Cr3W (#225) | PBEsol | polycrystalline longitudinal sound velocity: 6.355 km/s | isotropic aggregate VS: 3.368 km/s | θD^el: 484.7 K
CdO (Fm-3m), at 8 GPa | PBEsol | polycrystalline longitudinal sound velocity: 5.469 km/s | isotropic aggregate VS: 2.527 km/s | θD^el: 366.0 K [expt.: CdO (NaCl structure, Fm-3m) at ambient pressure: Debye temperature 255 K (diffraction, neutral-atom scattering factors, X-ray Debye-Waller factors)]
AuAgIn (#216) | PET-OMat-S (machine-learned potential) | polycrystalline longitudinal sound velocity: 2.494 km/s | isotropic aggregate VS: 0.242 km/s | θD^el: 29.00 K
B2PSb (#160), -3% uniaxial strain along [0001] | PBEsol | polycrystalline longitudinal sound velocity: 7.567 km/s | isotropic aggregate VS: 4.700 km/s | θD^el: 635.5 K
LiAlSi (#216) | PET-OMAD-S (machine-learned potential) | polycrystalline longitudinal sound velocity: 8.194 km/s | isotropic aggregate VS: 5.037 km/s | θD^el: 642.4 K
cubic rubidium sulfide | PET-OMAD-S (machine-learned potential) | polycrystalline longitudinal sound velocity: 3.122 km/s | isotropic aggregate VS: 1.569 km/s | θD^el: 156.3 K
ScAl2N3 (I-4m2), -1.5% uniaxial strain along [110] | PBEsol | polycrystalline longitudinal sound velocity: 9.008 km/s | isotropic aggregate VS: 4.508 km/s | θD^el: 664.6 K
rock-salt barium selenide, +0.5% biaxial strain in the (001) plane | PBEsol | polycrystalline longitudinal sound velocity: 3.692 km/s | isotropic aggregate VS: 2.109 km/s | θD^el: 212.2 K
L21 ScNi2Ga | PET-OMAD-S (machine-learned potential) | polycrystalline longitudinal sound velocity: 5.197 km/s | isotropic aggregate VS: 2.452 km/s | θD^el: 347.4 K
L21 TiNi2Ga | PET-OMAD-S (machine-learned potential) | polycrystalline longitudinal sound velocity: 5.454 km/s | isotropic aggregate VS: 2.515 km/s | θD^el: 365.7 K
rock-salt CaS (Fm-3m), +0.8% biaxial strain in the (001) plane | PBEsol | polycrystalline longitudinal sound velocity: 6.530 km/s | isotropic aggregate VS: 3.929 km/s | θD^el: 457.4 K
AlBP2 (#115), -1.5% biaxial strain in the (110) plane | PBEsol | polycrystalline longitudinal sound velocity: 9.130 km/s | isotropic aggregate VS: 5.292 km/s | θD^el: 702.5 K
rock-salt zinc selenide | PBEsol | polycrystalline longitudinal sound velocity: 4.532 km/s | isotropic aggregate VS: 2.414 km/s | θD^el: 305.0 K [expt.: ZnSe (F-43m): longitudinal speed of sound 4.58 km/s, transverse speed of sound 2.46 km/s, Debye temperature 273 K]
HfSTe (#216) | PET-OMAD-S (machine-learned potential) | polycrystalline longitudinal sound velocity: 2.869 km/s | isotropic aggregate VS: 1.500 km/s | θD^el: 167.4 K
Sc2GaN3 (#139), -1.5% uniaxial strain along [001] | PBEsol | polycrystalline longitudinal sound velocity: 8.845 km/s | isotropic aggregate VS: 5.279 km/s | θD^el: 791.9 K
Si3C5 (#215) | LDA | polycrystalline longitudinal sound velocity: 12.95 km/s | isotropic aggregate VS: 8.233 km/s | θD^el: 1298 K
RuSe2 (Pa-3), at 4.5 GPa | PBEsol | polycrystalline longitudinal sound velocity: 6.201 km/s | isotropic aggregate VS: 3.566 km/s | θD^el: 460.1 K
NaCl-type lanthanum arsenide | PBEsol | polycrystalline longitudinal sound velocity: 4.525 km/s | isotropic aggregate VS: 2.603 km/s | θD^el: 281.7 K
Au (Fm-3m) | SevenNet-l3i5 (machine-learned potential) | polycrystalline longitudinal sound velocity: 2.904 km/s | isotropic aggregate VS: 0.739 km/s | θD^el: 95.60 K [expt.: longitudinal speed of sound 3.39 km/s, transverse speed of sound 1200 m/s (293 K, hard-drawn), Debye temperature 170 K (approximate)]
Al3GaP4 (#215) | PET-OMAD-S (machine-learned potential) | polycrystalline longitudinal sound velocity: 7.067 km/s | isotropic aggregate VS: 3.940 km/s | θD^el: 478.1 K
zinc-blende ZnS, +4.5% shear strain between [001] and [110] | PBEsol | polycrystalline longitudinal sound velocity: 5.450 km/s | isotropic aggregate VS: 2.856 km/s | θD^el: 355.6 K [expt.: unstrained ZnS (F-43m): longitudinal speed of sound 5.398 km/s (295 K, Voigt-Reuss-Hill average of measured elastic constants), transverse speed of sound 2.776 km/s (295 K, Voigt-Reuss-Hill average of measured elastic constants); unstrained ZnS (zinc blende, F-43m): Debye temperature 329 K (from elastic constants)]
Sn2SiO4 (#227) | PET-OMat-S (machine-learned potential) | polycrystalline longitudinal sound velocity: 5.298 km/s | isotropic aggregate VS: 2.126 km/s | θD^el: 295.6 K
Zr4C3N (#221) | PBEsol | polycrystalline longitudinal sound velocity: 8.433 km/s | isotropic aggregate VS: 5.157 km/s | θD^el: 730.2 K
TiMo (Pm-3m) | PET-OMAD-S (machine-learned potential) | polycrystalline longitudinal sound velocity: 4.855 km/s | isotropic aggregate VS: 1.497 km/s | θD^el: 204.6 K
TiWTaAl (#216) | PBEsol | polycrystalline longitudinal sound velocity: 4.832 km/s | isotropic aggregate VS: 2.259 km/s | θD^el: 300.7 K
Sr4Se3S (#221) | PBEsol | polycrystalline longitudinal sound velocity: 4.455 km/s | isotropic aggregate VS: 2.624 km/s | θD^el: 281.5 K
fcc nickel hydride | PET-OMAD-S (machine-learned potential) | polycrystalline longitudinal sound velocity: 6.884 km/s | isotropic aggregate VS: 3.616 km/s | θD^el: 656.1 K [expt.: Debye temperature 366 K]
B2 TiOs (#221) | PET-OMAD-S (machine-learned potential) | polycrystalline longitudinal sound velocity: 5.338 km/s | isotropic aggregate VS: 2.941 km/s | θD^el: 401.6 K
rock-salt tin(II) telluride | PBEsol | polycrystalline longitudinal sound velocity: 3.667 km/s | isotropic aggregate VS: 2.165 km/s | θD^el: 227.1 K [expt.: longitudinal speed of sound 3.23 km/s (298 K), transverse speed of sound 1838 m/s, Debye temperature 175 K (cubic NaCl, calorimetric, three-dimensional Debye fit, 50 K to room temperature)]
wurtzite aluminum nitride (#186), +1.5% uniaxial strain along [11-20] | PBEsol | polycrystalline longitudinal sound velocity: 10.47 km/s | isotropic aggregate VS: 6.060 km/s | θD^el: 913.0 K [expt.: unstrained AlN (P63mc): transverse speed of sound 6.396 km/s (single crystal, average of measured single-crystal elastic constants); unstrained AlN (wurtzite, P63mc): longitudinal speed of sound 10127 m/s, or 10.127 km/s, Debye temperature 1150 K]
Mo3Ag (#221) | MACE-MPA-0 (machine-learned potential) | polycrystalline longitudinal sound velocity: 5.466 km/s | isotropic aggregate VS: 2.215 km/s | θD^el: 296.7 K
AlBN2 (#160), -1% biaxial strain in the (11-20) plane | PBEsol | polycrystalline longitudinal sound velocity: 11.61 km/s | isotropic aggregate VS: 6.483 km/s | θD^el: 1070 K